Calculated properties

## HgNaSb (P63/mmc)
GGA-PBEsol results
minimum optical phonon frequency ω_min at the Γ point (imaginary modes negative): -58.53 cm-1

## BaZnAsF (P4/nmm)
PET-MAD-S 1.6+D3(BJ) (machine-learned potential) results
compression modulus: 53 GPa
expt.: bulk modulus 56 GPa (powder, synchrotron XRD in a diamond anvil cell to 17.5 GPa)

## Sb2Te3, atomically thin sheet
DFT-LDA results
remark: without LO-TO splitting
ω_max(Γ): 183 cm-1

## BiSi3 (Im-3m), ε_biax = +1% in the (001) plane
WC results
remark: doubtful
⟨v_F⟩: 8.901 10⁵ m/s

## F7FeRbV (Cmcm)
PBE+U results
formation energy: -2.9 eV/atom

## Sc3In3AlN7 (Cm), +3% biaxial strain in the (001) plane
r²SCAN results
volume: 12 Å^3/atom

## S6TiVZr, atomically thin sheet
GGA-PBE results
average nearest-neighbor distance ⟨d_NN⟩: 2.421 Å
height difference Δz between the highest and lowest atoms: 2.883 Å
unit-cell edge length a: 5.977 Å
average V-site bond length (6 nearest neighbors): 2.401 Å

## ordered Zr0.5Ti0.5Si2 (C2/m)
r²SCAN results
density of states N(E) averaged over approximately E_F ± 0.4 eV: 0.278 states/eV per atom

## ordered Hf0.75Zr0.25O2 (P-43m)
revPBE results
volume: 11 Å^3/atom

## alpha-Hg2MoO4, +0.8% [001] uniaxial strain
rev-vdW-DF2 results
calculated min. direct gap: 1.705 eV

## AlB3N2P2 (R3m), 9 GPa
LAK results
calculated energy band gap: 1.3 eV

## ordered SiAs0.5P0.5, atomically thin sheet, biaxially strained in plane by -2%
HSE06@PBE results
calculated min. direct gap: 2.603 eV